DFT results

[DFT (r2SCAN)] monoclinic NiIr₂HfSi₄ (space group Pm): theoretical bandgap energy = 0.0 eV
[B3LYP] Cd2AsI (space group P3m1): theoretical bandgap energy = 0.9 eV
[HSEsol] Cu2PbZrTe4 (space group Pm): theoretical bandgap energy = 0.3 eV
[HSEsol] tetragonal Tl₂ClBr (space group P4mm), same cell size and shape as Cs₂ClBr: theoretical bandgap energy = 3.2 eV
[r2SCAN+D3(BJ)-ATM] In3GaPSb3 (space group Pmm2), +2.25% biaxial strain in the (001) plane, other dimensions held: theoretical bandgap energy = 0.0 eV
[DFT (LDA)] monoclinic Ni₂Pd₂GeSi₃ (space group Pm): theoretical bandgap energy = 0.0 eV
[DFT (LDA)] GaAl4Sb5 (space group R3m), +0.75% biaxial strain in the (0001) plane: theoretical bandgap energy = 0.6 eV [lab value: Al0.8Ga0.2Sb (alloy, F-43m): band gap = 1.49 eV (300 K, cast ingot, p-type 8.6e17 to 2.8e18 cm-3, optical)]
[GW (G0W0 from PBEsol)] monoclinic AlInY₃N₅ (space group Cm): theoretical bandgap energy = 2.1 eV
[WC] HgPbSe₂, freestanding sheet: theoretical bandgap energy = 0.3 eV
[DFT-PBEsol] half-Heusler FeNbSb: theoretical bandgap energy = 0.5 eV [lab value: band gap = 0.41 eV (room-temperature FTIR reflectance)]
[WC] HfRe2 (space group P63/mmc), +1.5% biaxial strain in the (0001) plane: theoretical bandgap energy = 0.0 eV [lab value: unstrained HfRe2 (C14, P63/mmc): band gap = 0 eV (a metal, no gap)]
[DFT-PBEsol] monoclinic Sn₃Ge₅ (space group Pm), under +1.5% shear between [100] and [010]: theoretical bandgap energy = 0.0 eV
[GLLB-SC] orthorhombic GeSiO₄ (space group Pmn2₁): theoretical bandgap energy = 5.5 eV
[hybrid DFT (HSE06)] HfSnS3Se (space group P3m1): theoretical bandgap energy = 1.2 eV
[PBE0@PBE] Ag3AuI4 (space group P3m1): theoretical bandgap energy = 2.6 eV
[DFT (r2SCAN)] rhombohedral Sc₂BiTiO₆ (space group R32), 6 GPa: theoretical bandgap energy = 0.0 eV
[PBE+D3(BJ)+U] orthorhombic ZnMgO₂ (space group Pmc2₁), uniaxial strain ∥ [100]: +2%: theoretical bandgap energy = 2.6 eV [lab value: Mg0.5Zn0.5O (alloy): band gap = 4.5 eV (film)]
[DFT (r2SCAN)] tetragonal Al₂GaScN₄ (space group P4̄2m), +1.6% equibiaxial strain in (001): theoretical bandgap energy = 3.5 eV
[LDA (VWN)] orthorhombic NiTiGe (space group Pnma), 9 GPa: theoretical bandgap energy = 0.0 eV
[HSE06@PBE] orthorhombic InAlN₂ (space group Pmma): theoretical bandgap energy = 1.7 eV [lab value: Al0.5In0.5N (alloy, wurtzite, P63mc): optical gap = 2.56 eV (film, sputtered on sapphire, degenerate n-type 10^20-10^21 cm-3, Burstein-Moss shifted)]
[DFT-PBE] rhombohedral SnGe₇ (space group R3m), (0001) plane strained biaxially by +3%, remaining dimensions unchanged: theoretical bandgap energy = 0.0 eV [lab value: SnGe7 (alloy, Fd-3m): band gap = 0.44 eV (film, 295 K, micro-photoluminescence peak of the direct band-edge emission)]
[DFT (LDA)] NaGeI3 (space group R3m): theoretical bandgap energy = 0.4 eV
[hybrid DFT (HSE06)] monoclinic Sn₂HfN₄ (space group Pm): theoretical bandgap energy = 1.8 eV
[DFT-PBEsol] rhombohedral Al₂Ga₂InN₅ (space group R3m): theoretical bandgap energy = 1.0 eV
[DFT-PBEsol] cubic K₈SeS₃ (space group Pm3̄m): theoretical bandgap energy = 2.2 eV
[DFT-PBEsol] trigonal MoZrN₂ (space group P3̄m1), +1% equibiaxial strain in (112̄0): theoretical bandgap energy = 0.0 eV
[HSE06@PBE] rhombohedral SnZn₂GeO₆ (space group R3), -1.6% equibiaxial strain in (0001): theoretical bandgap energy = 3.4 eV
[PBE+D3] Al2AsPO8 (space group P222): theoretical bandgap energy = 3.4 eV
[DFT-PBE] MgZn3Te4 (space group Amm2): theoretical bandgap energy = 1.3 eV [lab value: MgZn3Te4 (alloy, F-43m): band gap = 2.4 eV (UV-vis-NIR transmittance)]
[DFT-PBE] monoclinic Al₄P₃As (space group Cm): theoretical bandgap energy = 1.5 eV
[DFT-PBEsol] rhombohedral ZnMg₆O₇ (space group R3̄m): theoretical bandgap energy = 3.2 eV
[r2SCAN0] InAl2Sb3 (space group P1), +1.5% uniaxial strain along [001]: theoretical bandgap energy = 2.3 eV